Computed values

Mn2AlB2 MAB phase (space group Cmmm), -1.6% uniaxial strain along [100] by PBE => density of states within about 0.2 eV of the Fermi level 0.489 states/eV per atom, spin polarisation near the Fermi level 39.61 %, largest spin moment on one atom 0.430 μB, energy relative to the unstrained cell 2.465 meV/atom, uniaxial stress, positive in tension -5.446 GPa [experimental value: unstrained Mn2AlB2 (Cmmm): ordered moment = 0.71 μB (for Mn, 1.6 K, neutron powder diffraction)]
Ge5Si3 (space group P3m1), -1.2% uniaxial strain along [0001] by GW (G0W0 from PBE) (remark: doubtful: the step to a band edge, which was taken from another method's bands, may not hold here) => calculated smallest direct gap 0.785 eV
La4Os4Fe2O19 (space group I222) by r2SCAN => largest spin moment on one atom 3.950 μB
CuAu-I ordered InGaAs2 (space group P-4m2) by LDA (remark: doubtful: it includes the strain energy of another functional's geometry) => energy of formation -0.21 eV per atom
WSiC2 (space group P3m1), +1.5% biaxial strain in the (0001) plane, other dimensions held by PBEsol => mean distance to the nearest neighbour 1.948 Å, shortest distance from W to its first shell of neighbours 1.975 Å, longest distance from W to its first shell of neighbours 2.122 Å
V2SeS (space group C2/m) by PET-MAD-S 1.6 (machine-learned potential) (remark: without LO-TO splitting) => top optical phonon 407 cm⁻¹
ZrTiC2 (space group R-3m) by rev-vdW-DF2 => volume 11.5 Å³ per atom
Al3P2As (space group C222), +2.4% biaxial strain in the (001) plane, other dimensions held by PBEsol => calculated band gap 1.29 eV
CsPbI3 (space group P4/mbm), on the lattice of CsSnI3 by PBEsol => mean electron mass 0.16 electron masses
GaNbGe2 (space group P63mc), on the lattice of GaVGe2 by PBE => mean distance to the nearest neighbour 2.570 Å, mean distance from the Nb site to its 7 nearest neighbours 2.687 Å
Hf2SnBaO6 (space group P4/mmm) by PBE => density 8.056 g/cm³, mean distance to the nearest neighbour 2.256 Å, lattice constant a 4.182 Å, lattice constant c 8.358 Å, mean distance from the Sn site to its 12 nearest neighbours 2.947 Å
ZrHfN2 (space group P-6m2) by SCAN (remark: doubtful) => mean Fermi velocity 4.918 10⁵ m/s
NbTaLi2O6 (space group C2), +1.5% uniaxial strain along [010] by HSE06@PBE => calculated smallest direct gap 5.862 eV
Al2InSc3N6 (space group P3m1), at 6 GPa by PET-OMAD-S (machine-learned potential) => volume 10.1 Å³ per atom
fluorite-type CuAl2, started as I4/mmm by AM05 => volume 15.7 Å³ per atom [experimental value: CuAl2 (I4/mcm): volume = 14.96 Å³/atom (diffraction)]
rutile titanium dioxide (space group P42/mnm) by PBEsol => elastic constant C13 162.1 GPa, elastic constant C33 500.1 GPa, elastic constant C44 120.0 GPa, Poisson's ratio (Hill average) 0.289 [experimental value: C13 = 149.57 GPa (rutile, single crystal, 298 K), C33 = 484 GPa (single crystal, 300 K), C44 = 124 GPa, Poisson's ratio = 0.27 (rutile)]
PtSi4 (space group P4/nbm), -4.5% uniaxial strain along [100], other dimensions held by MACE-MPA-0 (machine-learned potential) => energy relative to the unstrained cell 24.77 meV/atom, uniaxial stress, positive in tension -11.87 GPa
TaMoSe4 (space group P-6m2) by r2SCAN+rVV10 (remark: doubtful: it includes the strain energy of another functional's geometry) => energy of formation -0.82 eV per atom
D022 VNi3 (space group I4/mmm) by PBEsol => density of states within about 0.2 eV of the Fermi level 0.690 states/eV per atom, mean Fermi velocity 2.637 10⁵ m/s
TaNbP2 (space group Pmm2), -1.5% biaxial strain in the (010) plane by PBEsol => density of states within about 0.2 eV of the Fermi level 0.109 states/eV per atom, energy relative to the unstrained cell 7.608 meV/atom, mean in-plane stress, positive in tension -5.170 GPa
nickel monosilicide (space group Pmmn) by r2SCAN (remark: without LO-TO splitting) => top optical phonon 422 cm⁻¹ [experimental value: NiSi (Pnma): highest zone-centre phonon = 398 cm⁻¹ (film, Raman scattering at room temperature)]
Nb2AsP (space group Pc), -0.75% uniaxial strain along [001] by B3LYP => calculated band gap 0.00 eV
Tl8CoDy2 (space group P4/mmm) by PBE => lattice constant a 4.749 Å, lattice constant c 12.55 Å
SnGe2N4 (space group Imma) by PET-MAD-S 1.6 (machine-learned potential) (remark: without LO-TO splitting) => top optical phonon 801 cm⁻¹
wurtzite SiGe (space group P63mc) by PET-MAD-S 1.6 (machine-learned potential) (remark: without LO-TO splitting) => top optical phonon 414 cm⁻¹ [experimental value: Si0.5Ge0.5 (diamond-type random alloy, Fd-3m): highest zone-centre phonon = 490 cm⁻¹ (film, 300 K, Raman scattering)]
SnSi2Ge3 (space group Imm2), -1.2% biaxial strain in the (001) plane by PBEsol (remark: without LO-TO splitting) => top optical phonon 404 cm⁻¹
Fe3Gd2Si6 (space group Cmmm) by PBE+U => net moment 1.09 μB per atom
AlAuSe2 (space group R3m) by PBEsol => density of states within about 0.2 eV of the Fermi level 0.160 states/eV per atom, mean Fermi velocity 3.562 10⁵ m/s
cadmium chloride, ultrathin sheet by HSE06 => calculated band gap 5.54 eV
wurtzite aluminum antimonide (space group P63mc), -0.75% biaxial strain in the (10-10) plane by LDA => energy relative to the unstrained cell 1.194 meV/atom, mean in-plane stress, positive in tension -0.904 GPa
Ti3Hf5N8 (space group C2/m) by PBEsol => volume 10.6 Å³ per atom
MoTiPb2O6 (space group Fm-3m) by PBE => volume 12.8 Å³ per atom